[HSE] In2N4ScY (space group I-4m2), (100) facet, 4.7-Å-thick slab: calculated E_gap = 1.83 eV
[HSE12] lead iodide (PbI2) (space group P3m1): calculated E_gap = 3.19 eV; vs observed: PbI2 (P-3m1): band gap 2.55 eV (a direct gap, at about 4 K, from the exciton series)
[HSE] BiCeOS2 (space group P4/nmm): calculated E_gap = 0.00 eV
[r²SCAN] WCo5Al4 (space group P4/mmm), (110) surface, 7.8 Å film: calculated E_gap = 0.00 eV
[HSE] Mg3Pd2PtY3 (space group P-62m), (10-10) facet, 6.3-Å-thick slab: calculated E_gap = 0.00 eV
[HSE] ScIrBi (space group F-43m), (110) surface, 11.3 Å film: calculated E_gap = 0.00 eV
[HSE] GeLaSeY (space group R3m), (11-20) facet, 4.2-Å-thick slab: calculated E_gap = 0.92 eV
[HSEsol+SOC] BiLuO4 (space group C2/c), (010) facet, 16.4-Å-thick slab: calculated E_gap = 2.33 eV
[GGA-PBEsol] Mg2MnS6Sc2, thin (110)-oriented layer, film thickness ~10 Å, plane indexed on the ordered lattice, Te replacing the outermost S atoms: calculated E_gap = 0.55 eV
[r²SCAN] Ag2BaInSn (space group Imm2), (100) facet, 9.4-Å-thick slab: calculated E_gap = 0.00 eV
[HSEsol] CsLiMgS2 (space group I-4m2), (100) facet, 4.2-Å-thick slab: calculated E_gap = 3.84 eV
[PBEsol+D3(BJ)] As2Ge3P (space group C2/m), 2D slab, 1-layer: calculated E_gap = 1.68 eV
[r²SCAN-L] ZrFeNi4 (space group F-43m): calculated E_gap = 0.00 eV
[HSE] Cd3HgS8Sn4 (space group P-3m1): calculated E_gap = 0.00 eV
[HSE] thallium nickelate (TlNiO3) (space group Pnma), (001) facet, 5.2-Å-thick slab: calculated E_gap = 1.46 eV
[HSE] CSV2 (space group R-3m): calculated E_gap = 0.00 eV
[N12] Mg5ZnGa6 (space group Immm): calculated E_gap = 0.00 eV
[HSE] CaLa2Ag6 (space group P6/mmm), (10-10) surface, 21.4 Å film: calculated E_gap = 0.00 eV
[r²SCAN+D3(BJ)] InSe2 (space group C2/m), 2D slab, 3 ML: calculated E_gap = 0.64 eV
[GGA-PBEsol] Y3RhIn2Al3 (space group P-62m), (10-10) surface, 6.2 Å film: calculated E_gap = 0.00 eV
[HSE] HfIr2Mn (space group Fm-3m), (110) facet, 4.4-Å-thick slab: calculated E_gap = 0.00 eV
[HSE06+D3(BJ)] AgSb2F12 (space group P-1): calculated E_gap = 0.00 eV
[r²SCAN] Mn3Cr2Fe3Co3Si5 (space group R3m) (remark: doubtful): calculated E_gap = 0.00 eV
[HSE] triclinic Bi2Rh, (010) facet, 12.8-Å-thick slab: calculated E_gap = 0.00 eV; vs observed: bulk Bi2Rh (phase not stated): band gap 0 eV (a metal, no gap)
[HSE] Ag4Ba3Sn2 (space group C2/m), (110) facet, 8.9-Å-thick slab: calculated E_gap = 0.00 eV
[HSE] AuPd8 (space group I4/mmm): calculated E_gap = 0.00 eV
[WC] AgSn (space group P6_3/mmc): calculated E_gap = 0.00 eV
[HSE] Cs3Rb3Bi2 (space group P3m1), (11-20) surface, 16.1 Å film (remark: doubtful): calculated E_gap = 0.25 eV
[vdW-DF-cx] Rb2MgCl2Br2 (space group I4/mmm): calculated E_gap = 4.44 eV
[HSE] O4OsRb2 (space group I-42m): calculated E_gap = 2.52 eV
[HSE] Ta5W3 (space group P4/mmm), (110) facet, 6.8-Å-thick slab: calculated E_gap = 0.00 eV
[GW (G0W0@r²SCAN)] palmierite-type K2Mo2O8Pb: calculated E_gap = 5.56 eV